CsCl-type SrCd by PET-OMAD-S (machine-learned potential) (remark: without LO-TO splitting) → highest zone-center phonon 108 cm-1
Sb3AlPAs3 (space group No. 160) by PBEsol (remark: without LO-TO splitting) → highest zone-center phonon 386 cm-1
beta-AuSe (space group No. 12), +1.5% uniaxial strain parallel to [001] by HSE06+D3(BJ) (remark: without LO-TO splitting) → highest zone-center phonon 237 cm-1
MgV2O6 (space group C2/m), -2.4% biaxial strain in the (010) plane, other dimensions held by PET-OMat-S (machine-learned potential) (remark: without LO-TO splitting) → highest zone-center phonon 968 cm-1 [experimental value: unstrained MgV2O6 (C2/m): highest zone-centre phonon 925 cm⁻¹ (powder, Raman)]
GaAl3N3P (space group Amm2) by PBEsol (remark: without LO-TO splitting) → highest zone-center phonon 601 cm-1
GaAlBi2 (space group No. 122) by PBEsol (remark: without LO-TO splitting) → highest zone-center phonon 282 cm-1
Ag2ZnSiO4 (space group No. 7), +3% (001) biaxial strain by HSE06 (remark: without LO-TO splitting) → highest zone-center phonon 913 cm-1
CdZnHg2STe3 (space group No. 38) by PET-OMat-S (machine-learned potential) (remark: without LO-TO splitting) → highest zone-center phonon 211 cm-1
SrAgSb (space group No. 187) by MACE-MPA-0 (machine-learned potential) (remark: without LO-TO splitting) → highest zone-center phonon 142 cm-1
LaYGaSi (space group No. 38) by PBEsol (remark: without LO-TO splitting) → highest zone-center phonon 285 cm-1
TiPtSi (space group F-43m), +0.5% biaxial strain in the (001) plane by r²SCAN (remark: without LO-TO splitting) → highest zone-center phonon 299 cm-1
MgIn2ZrN4 (space group No. 121) by r²SCAN (remark: without LO-TO splitting) → highest zone-center phonon 690 cm-1